DFT results

| formula | symmetry | case | theory | remark | result | experimental value |
|---|---|---|---|---|---|---|
| TiSe₂ (titanium(IV) selenide) | P3̄m1, no. 164 | on the lattice of HfSe2 | PBE+D3(BJ) | - | mean nearest-neighbour (NN) spacing 2.602 Å; mean bond length between the Ti site and its 6 nearest neighbours 2.602 Å | - |
| Ga2PBr | P3m1 | on the lattice of Ga2PCl | rev-vdW-DF2 | - | mean nearest-neighbour (NN) spacing 2.553 Å; mean bond length between the Br site and its 3 nearest neighbours 2.784 Å | - |
| fluorite-type scandium(II) hydride | - | - | DFT (PBEsol) | - | DOS within ~0.2 eV of E_F 0.234 states/eV per atom; avg. Fermi velocity v_F 5.661 10⁵ m/s | - |
| LiGaS₂ (lithium gallium disulfide) | P3̄m1, no. 164 | +3% biaxial strain in the (0001) plane | GW (G0W0@PBE) | - | calculated bandgap 2.58 eV | LiGaS2 (Pna21): optical gap = 4.02 eV (at 80 K, from a Tauc plot of absorption, on a single crystal) |
| ScInAl2O6 | R3 | - | GW (G0W0@PBE) | - | calculated lowest direct bandgap 5.324 eV | - |
| FePtCoNi | Pmmm, no. 47 | - | SevenNet-0 (machine-learned potential) | - | arithmetic mean of the Voigt and Reuss shear moduli 42.75 GPa; Hill Young's modulus E_H 113.6 GPa; Voigt-Reuss-Hill Poisson ratio ν_VRH 0.329; longitudinal sound speed in the polycrystalline material 3.682 km s⁻¹; S-wave velocity of the polycrystalline material 1.861 km s⁻¹; elastic-constant Debye temperature T_D 268.4 K | - |
| Mn₃Ge | Pm3̄m, no. 221 | on the lattice of Ni3Ge | DFT (PBE) | - | DOS within ~0.2 eV of E_F 0.989 states/eV per atom; spin polarization near E_F 67.28 %; highest spin moment of any atom 1.609 Bohr magnetons | unstrained Mn3Ge (hexagonal, breathing kagome, P63/mmc): ordered moment = 2.2 μB (for Mn, 10 K, polarized neutron diffraction) |
| SnPb₂S₃ | Immm, no. 71 | +3% biaxial strain in the (001) plane | WC | - | strain energy per atom 14.11 meV/atom; mean in-plane stress (negative in compression) 2.925 GPa | - |
| zinc-blende cadmium(II) telluride | F4̄3m, no. 216 | - | r2SCAN meta-GGA | - | calculated lowest direct bandgap 1.157 eV | band gap = 1.45 eV (298 K) |
| zinc-blende FeN | F-43m | +2.4% biaxial strain in the (001) plane | PET-MAD-S 1.6 (machine-learned potential) | - | strain energy per atom 10.72 meV/atom; mean in-plane stress (negative in compression) 7.671 GPa | - |
| Hf₂TiS₆ | - | two-dimensional crystal, -0.75% biaxial strain in its plane | DFT (PBEsol) | - | CBM depth below vacuum 5.59 eV | - |
| PbCdS₂ | P3m1, no. 156 | - | DFT-LDA | - | mean atomic volume 28.2 Å^3/atom | - |
| ordered Sn₀.₂₅Si₀.₇₅C | Amm2, no. 38 | +0.8% uniaxial strain along [100] | DFT (PBEsol) | without LO-TO splitting | maximum zone-center phonon frequency (no LO-TO splitting) 832 1/cm | - |
| BaCuNiSb₂ | I4̄m2, no. 119 | - | DFT (PBEsol) | - | mean atomic volume 23.4 Å^3/atom | - |
| ordered Ta₀.₅Nb₀.₅Si | R3̄m, no. 166 | - | r2SCAN meta-GGA | - | mean atomic volume 16.9 Å^3/atom | - |
| InGa4As2Sb3 | R3m | - | PET-OMat-S (machine-learned potential) | - | arithmetic mean of the Voigt and Reuss shear moduli 28.33 GPa; Hill Young's modulus E_H 70.84 GPa; elastic modulus C11 89.79 GPa; elastic modulus C12 29.13 GPa; elastic modulus C13 22.45 GPa; elastic modulus C33 97.64 GPa | - |
| AlBSb₂ | P6̄m2, no. 187 | - | r2SCAN+rVV10 | doubtful: it includes the strain energy of another functional's geometry | formation enthalpy 0.94 eV atom⁻¹ | - |
| RbAu₃Se₂ | P3̄m1, no. 164 | +3.6% biaxial strain in the (0001) plane, other dimensions held | DFT (PBEsol) | - | lowest optical-branch frequency at the BZ center (negative for an imaginary mode) 26.29 1/cm; mean clamped-ion dielectric constant 6.308; n_∞ (orientational average) 2.512 | - |
| Rb₃NaMg₄F₁₂ | Im3̄m, no. 229 | +2.25% biaxial strain in the (111) plane, other dimensions held | DFT (PBE) | - | electron band mass 0.50 mₑ | - |
| CdZn₂O₃ | C2, no. 5 | - | DFT (PBEsol) | - | formation enthalpy -1.31 eV atom⁻¹ | - |
| ordered SnS₁.₅Se₀.₅ | Pm, no. 6 | +1% biaxial strain in the (100) plane | HSE06 hybrid DFT | - | calculated bandgap 1.68 eV | - |
| CoRhNiAl₃ | P4mm, no. 99 | - | DFT (PBE) | - | net spin moment 0.08 Bohr magnetons per atom | - |
| perovskite cadmium metastannate | - | +2.25% uniaxial strain along [010] | DFT (PBE) | - | direction-averaged hole mass m_h (harmonic mean) 2.429 mₑ; strain energy per atom 3.361 meV/atom; uniaxial stress (tension positive) 3.896 GPa | - |
| SbGa4AlN6 | P3m1 | - | r2SCAN+rVV10 | - | calculated bandgap 0.00 eV | - |
| MgCuP | Pnma, no. 62 | -1% biaxial strain in the (100) plane | DFT (PBEsol) | - | mean atomic volume 14.3 Å^3/atom | - |
| GeBi₂Te₄ | - | two-dimensional crystal, +1% uniaxial strain along a shortest lattice vector | DFT (PBEsol) | - | electron band mass 0.10 mₑ | - |
| CoSe (cobalt monoselenide) | P6₃/mmc, no. 194 | at 8 GPa | DFT (PBEsol) | - | relative change in volume ΔV/V_0 -4.474 % | - |
| ordered Si₂.₅Ge₀.₅N₄ | Pm, no. 6 | -1.5% biaxial strain in the (001) plane | DFT (PBE) | - | electron band mass 0.47 mₑ | - |
| EuB₂Se₄ | R3̄, no. 148 | - | PBE+U | - | mean atomic volume 26.8 Å^3/atom | - |
| Li₂ZrSO₆ | R3, no. 146 | - | HSE06@PBE | - | calculated lowest direct bandgap 5.196 eV | - |
| BaB6 | Pm-3m | -3.6% biaxial strain in the (110) plane | DFT (PBE) | - | strain energy per atom 34.62 meV/atom; mean in-plane stress (negative in compression) -14.76 GPa | - |
| Mg3ZnO4 | Pmm2 | - | r2SCAN meta-GGA | doubtful: it includes the strain energy of another functional's geometry | formation enthalpy -2.64 eV atom⁻¹ | - |